DFT results

(110)-oriented cubic GaN surface, 6.4 Å film by PBEsol => ionisation energy 5.9 eV; vs lab value: GaN (P63mc): ionisation energy = 7.5 eV (p-type; sum of electron affinity and band gap)
(001)-oriented FeB-type NiY surface, 8.1 Å film by PBEsol => mean NN distance 2.574 Å, film thickness measured between the outermost atomic centers 6.824 Å, closest atom–atom distance 2.402 Å
indium aluminum phosphide (In3Al5P8) (Cm), substitutional antimony impurity at the phosphorus site (SbP) (site 8 of 8), 1 in 16 by PBE (remark: doubtful: it includes the strain energy of another functional's geometry) => substitution energy 1.1 eV
β-PdCu by r2SCAN => cell volume per atom 13 Å³ per atom; vs lab value: volume = 13.34 Å³/atom (diffraction)
scandium gallium indium nitride (ScGa2In3N6) (C2/m) by PET-OMAD-S+D3(BJ) (machine-learned potential) => cell volume per atom 11 Å³ per atom
Ti3Ta3Al2C4 (P-3m1), Nb substituting for Ta (6-fold site), 1 in 12 by PBEsol => lattice constant a 3.078 Å, length of lattice vector c 18.62 Å, average distance from the dopant site to its 6 nearest neighbors 2.229 Å, relative change in volume per atom 0.052 %
CoIr2Al3 (P-3m1) by SCAN (remark: doubtful: it includes the strain energy of another functional's geometry) => enthalpy of formation -1.0 eV atom⁻¹
chalcopyrite-type SnZnP2 by MACE-MPA-0+D3(BJ) (machine-learned potential) => cell volume per atom 23 Å³ per atom
(001)-oriented rock-salt ScN surface, 4.5 Å film by PBE => ionisation energy 3.3 eV
strontium chloride (SrCl2) (P-62m) by LDA (remark: doubtful: it includes the strain energy of another functional's geometry) => enthalpy of formation -2.7 eV atom⁻¹; vs lab value: SrCl2 (Fm-3m): formation enthalpy = -828.4 kJ/mol (298 K)
(110)-oriented zinc-blende SiGe surface (F-43m), 11.8 Å film, hydrogen-capped by PBEsol => nucleus-to-nucleus film thickness excluding hydrogen atoms 9.768 Å, d_min (non-H atoms only) 2.390 Å
Mo2AsP (Pmc2_1) by PBE+rVV10L (remark: doubtful: it includes the strain energy of another functional's geometry) => enthalpy of formation -0.4 eV atom⁻¹
Sc2Pb intermetallic (P6_3/mmc), (10-10) facet, 8.9 Å film by PBE => electronic density of states near the Fermi level (within about 0.2 eV) 1.648 states/eV per atom
aluminum bismuth oxide (Al3BiO6) (R3) by PBEsol => ε_s 21
Co4GeSi3 (R3), neutral antisite silicon on the germanium sublattice (SiGe), 32-atom cell by TPSS => theoretical energy separation between the highest filled and lowest empty states 0.000 eV
(110)-oriented NaCl-type YSb surface, 8.7 Å film by PBEsol => γ_surf 1.2 J m-2